Simulation summary

With GGA-PBE, we obtain for monoclinic ordered Ga0.2Al0.8Sb (space group Cm) (+2.4% (100) biaxial strain) a lattice constant a of 14.61 Å, a lattice constant b of 4.517 Å, a lattice constant c of 11.04 Å, a density of 4.181 g/cm³, a mean distance to the nearest neighbour of 2.706 Å and a shortest distance from Sb to its first shell of neighbours of 2.703 Å.
With GGA-PBE, we obtain for orthorhombic ScGaO3 (space group Pnma) a lattice constant a of 5.381 Å, a lattice constant b of 7.644 Å, a lattice constant c of 5.066 Å, a density of 5.185 g/cm³ and a mean distance to the nearest neighbour of 2.006 Å.
With GGA-PBE, we obtain for trigonal Si6CGe5 (space group P3m1) (+1.6% (0001) biaxial strain) a lattice constant a of 3.907 Å, a lattice constant c of 18.77 Å, a density of 3.639 g/cm³, a mean distance to the nearest neighbour of 2.316 Å, a shortest distance from Si to its first shell of neighbours of 1.905 Å and a longest distance from Si to its first shell of neighbours of 2.428 Å.
With r²SCAN, we obtain for ScInSiGeO7 (space group P1) a lattice constant a of 4.825 Å, a lattice constant b of 5.456 Å, a lattice constant c of 5.459 Å, a density of 4.576 g/cm³, a mean distance to the nearest neighbour of 1.753 Å and a shortest distance from Ge to its first shell of neighbours of 1.738 Å.
Calculations on hexagonal Mo2CoNiP2 (space group P-62m) with GGA-PBE yield a lattice constant a of 5.808 Å, a lattice constant c of 7.562 Å, a density of 8.376 g/cm³, a mean distance to the nearest neighbour of 2.284 Å, a shortest distance from P to its first shell of neighbours of 2.191 Å and a longest distance from P to its first shell of neighbours of 2.431 Å.
Calculations on monoclinic TaNbV2O10 (space group Pm) (+1% (100) biaxial strain) with GGA-PBE yield a lattice constant a of 5.490 Å, a lattice constant b of 3.487 Å, a lattice constant c of 11.99 Å, a density of 3.877 g/cm³, a mean distance to the nearest neighbour of 1.789 Å and a shortest distance from V to its first shell of neighbours of 1.640 Å.
Calculations on rhombohedral ordered Ga0.5Al1.5O3 (space group R-3) (-1% (0001) biaxial strain) with GGA-PBEsol yield a lattice constant a of 4.799 Å, a lattice constant c of 13.98 Å, a density of 4.408 g/cm³, a mean distance to the nearest neighbour of 1.855 Å, a shortest distance from Al to its first shell of neighbours of 1.832 Å and a longest distance from Al to its first shell of neighbours of 1.997 Å.
With GGA-PBEsol, we obtain for CdInAlO4 (space group R3m) (-1% uniaxial strain along [11-20]) a lattice constant a of 3.322 Å, a lattice constant c of 27.07 Å, a density of 6.170 g/cm³, a mean distance to the nearest neighbour of 1.996 Å, a shortest distance from Al to its first shell of neighbours of 1.845 Å and a longest distance from Al to its first shell of neighbours of 1.919 Å.
With GGA-PBEsol, we obtain for orthorhombic RuVO4 (space group Cmmm) (-1% (001) biaxial strain) a lattice constant a of 6.455 Å, a lattice constant b of 6.555 Å, a lattice constant c of 2.778 Å, a density of 6.104 g/cm³, a mean distance to the nearest neighbour of 1.891 Å and a shortest distance from V to its first shell of neighbours of 1.874 Å.
Experimentally, SiC (P3m1) has a = 3.08, c = 35.277 Å (diffraction). Experimentally, SiC (4-layer polytype, P63mc) has a density of 3.21 g/cm³ (ceramic, sintered, mixed 4H/6H, powder with 0.6 wt% O). With r²SCAN, we obtain for 14H-SiC (space group P3m1) a lattice constant a of 3.078 Å, a lattice constant c of 35.23 Å, a density of 3.224 g/cm³, a mean distance to the nearest neighbour of 1.885 Å and a shortest distance from Si to another atom of 1.884 Å.
Experiment gives Li2NiW2O8 (P-1) a = 4.904, b = 5.597, c = 5.836 Å (triclinic, 300 K, powder XRD refinement, on the paper's own axes). Calculations on triclinic Li2NiW2O8 (space group P-1) with PBE+U yield a lattice constant a of 5.031 Å, a lattice constant b of 5.671 Å and a lattice constant c of 5.882 Å.
With r²SCAN, we obtain for Ti3IrSi4 (space group Pm) (+1% biaxial strain in the (001) plane) a lattice constant a of 4.964 Å, a lattice constant b of 3.797 Å, a lattice constant c of 6.153 Å, a density of 6.421 g/cm³, a mean distance to the nearest neighbour of 2.495 Å and a shortest distance from Ir to its first shell of neighbours of 2.499 Å.
With r²SCAN, we obtain for trigonal TaMo2N3 (space group P-3m1) (pressure: 6 GPa) a lattice constant a of 3.104 Å, a lattice constant c of 7.331 Å, a density of 11.26 g/cm³, a mean distance to the nearest neighbour of 2.159 Å, a shortest distance from N to its first shell of neighbours of 2.141 Å and a longest distance from N to its first shell of neighbours of 2.206 Å.
Calculations on trigonal TaNb2N3 (space group P-3m1) (pressure: 10 GPa) with r²SCAN yield a lattice constant a of 3.094 Å, a lattice constant c of 7.544 Å, a density of 10.85 g/cm³, a mean distance to the nearest neighbour of 2.175 Å, a shortest distance from Nb to its first shell of neighbours of 2.191 Å and a longest distance from Nb to its first shell of neighbours of 2.205 Å.
Calculations on rhombohedral LiBiCl6 (space group R-3) with GGA-PBEsol yield a lattice constant a of 6.269 Å, a lattice constant c of 17.15 Å, a density of 3.658 g/cm³, a mean distance to the nearest neighbour of 2.515 Å, a shortest distance from Bi to its first shell of neighbours of 2.509 Å and a longest distance from Bi to its first shell of neighbours of 2.509 Å.
With GGA-PBEsol, we obtain for tetragonal MnFeCo6 (space group P4/mmm) (-0.8% (110) biaxial strain) (remark: doubtful) a lattice constant a of 3.454 Å, a lattice constant c of 6.892 Å, a density of 9.377 g/cm³, a mean distance to the nearest neighbour of 2.423 Å, a shortest distance from Co to its first shell of neighbours of 2.422 Å and a longest distance from Co to its first shell of neighbours of 2.457 Å.
Calculations on monoclinic LiCo2S2O2 (space group Cm) (+1.6% (001) biaxial strain) with GGA-PBEsol yield a lattice constant a of 10.45 Å, a lattice constant b of 6.158 Å, a lattice constant c of 6.303 Å, a density of 4.427 g/cm³, a mean distance to the nearest neighbour of 1.975 Å and a shortest distance from S to its first shell of neighbours of 2.181 Å.
With rev-vdW-DF2, we obtain for PbSi2C2Sn (space group P3m1) (-1.2% uniaxial strain along [0001]) a lattice constant a of 3.162 Å, a lattice constant c of 22.89 Å, a density of 6.804 g/cm³, a mean distance to the nearest neighbour of 2.123 Å, a shortest distance from Sn to its first shell of neighbours of 2.257 Å and a longest distance from Sn to its first shell of neighbours of 2.332 Å.
With GGA-PBEsol, we obtain for Ba3Ti2O7 (space group Fmm2) (-1% biaxial strain in the (001) plane) a lattice constant a of 5.590 Å, a lattice constant b of 20.87 Å, a lattice constant c of 5.683 Å, a density of 6.208 g/cm³, a mean distance to the nearest neighbour of 2.120 Å and a shortest distance from Ti to its first shell of neighbours of 1.910 Å.
When MoP2 (C2/m) is measured, c = 7.472 Å (X-ray diffraction, on the paper's own axes). Calculations on monoclinic MoP2 (space group C2/m) with GGA-PBEsol yield a lattice constant a of 8.448 Å, a lattice constant b of 3.128 Å, a lattice constant c of 7.452 Å, a density of 6.102 g/cm³, a mean distance to the nearest neighbour of 2.383 Å and a β of the conventional cell of 119.2 °.
With r²SCAN, we obtain for trigonal Ag2CuSn (space group P3m1) (pressure: 8 GPa) a lattice constant a of 2.980 Å, a lattice constant c of 26.27 Å, a density of 9.812 g/cm³ and a mean distance to the nearest neighbour of 2.695 Å.
With GGA-PBEsol, we obtain for GaAlN2 (space group R3m) (-1.5% uniaxial strain along [11-20]) a lattice constant a of 3.139 Å, a lattice constant c of 15.39 Å, a density of 4.778 g/cm³, a mean distance to the nearest neighbour of 1.900 Å, a shortest distance from Ga to its first shell of neighbours of 1.928 Å and a longest distance from Ga to its first shell of neighbours of 1.955 Å.
Experimentally, unstrained C (phase not stated) has a density of 3.5 g/cm³ (293 K, higher of two allotrope values). With rev-vdW-DF2, we obtain for rhombohedral C (space group R-3m) (-0.8% (0001) biaxial strain) a lattice constant a of 2.446 Å, a lattice constant c of 20.50 Å, a density of 2.253 g/cm³, a mean distance to the nearest neighbour of 1.412 Å, a shortest distance from C to its first shell of neighbours of 1.412 Å and a longest distance from C to its first shell of neighbours of 1.412 Å.
Experiment gives FeCO3 (siderite, R-3c) at ambient pressure a = 4.68, c = 15.26 Å and a density of 4 g/cm³ (specific gravity of mineral). With GGA-PBEsol, we obtain for rhombohedral FeCO3 (space group R-3c) (pressure: 5 GPa) a lattice constant a of 4.648 Å, a lattice constant c of 14.50 Å, a density of 4.254 g/cm³, a mean distance to the nearest neighbour of 1.450 Å and a mean distance from the Fe site to its 6 nearest neighbours of 2.080 Å.
With PBE+U, we obtain for monoclinic AgCoV3O8 (space group Cm) a lattice constant a of 12.47 Å, a lattice constant b of 3.825 Å, a lattice constant c of 6.501 Å and a β of the conventional cell of 106.8 °.
Calculations on rhombohedral In2GaAlO6 (space group R3) (-3% (0001) biaxial strain) with GGA-PBEsol yield a lattice constant a of 5.053 Å, a lattice constant c of 13.94 Å, a density of 6.826 g/cm³, a mean distance to the nearest neighbour of 1.930 Å, a shortest distance from Al to its first shell of neighbours of 1.866 Å and a longest distance from Al to its first shell of neighbours of 1.968 Å.
With GGA-PBEsol, we obtain for rhombohedral In3Al4P3As4 (space group R3m) (pressure: 4.5 GPa) a lattice constant a of 3.996 Å, a lattice constant c of 68.75 Å, a density of 4.428 g/cm³, a mean distance to the nearest neighbour of 2.433 Å, a shortest distance from Al to its first shell of neighbours of 2.398 Å and a longest distance from Al to its first shell of neighbours of 2.434 Å.
With PBE+D3(BJ), we obtain for trigonal WMoS2Se2 (space group P3m1) (-0.75% (0001) biaxial strain) a lattice constant a of 3.188 Å, a lattice constant c of 12.46 Å, a density of 7.596 g/cm³, a mean distance to the nearest neighbour of 2.443 Å, a shortest distance from Se to its first shell of neighbours of 2.517 Å and a longest distance from Se to its first shell of neighbours of 2.525 Å.
With GGA-PBE, we obtain for tetragonal ordered Mg0.5Zn0.5O (space group P4/mmm) (-2.4% uniaxial strain parallel to [110]) a lattice constant a of 3.017 Å, a lattice constant c of 4.324 Å, a density of 5.135 g/cm³, a mean distance to the nearest neighbour of 2.098 Å, a shortest distance from Zn to its first shell of neighbours of 2.098 Å and a longest distance from Zn to its first shell of neighbours of 2.169 Å.
With r2SCAN+D3(BJ), we obtain for orthorhombic AlBN2 (space group Pmm2) (pressure: 1.5 GPa) a lattice constant a of 2.743 Å, a lattice constant b of 6.550 Å, a lattice constant c of 9.919 Å, a density of 2.453 g/cm³, a mean distance to the nearest neighbour of 1.540 Å and a shortest distance from B to its first shell of neighbours of 1.414 Å.
With PBE+U, we obtain for rhombohedral Mn6WO12 (space group R-3) a lattice constant a of 9.303 Å and a lattice constant c of 8.287 Å.
Calculations on monoclinic ordered NiGe0.5Si0.5 (space group P21/m) (+1% (001) biaxial strain) with GGA-PBEsol yield a lattice constant a of 5.281 Å, a lattice constant b of 3.404 Å, a lattice constant c of 5.606 Å, a density of 7.186 g/cm³, a mean distance to the nearest neighbour of 2.299 Å and a shortest distance from Ge to its first shell of neighbours of 2.334 Å.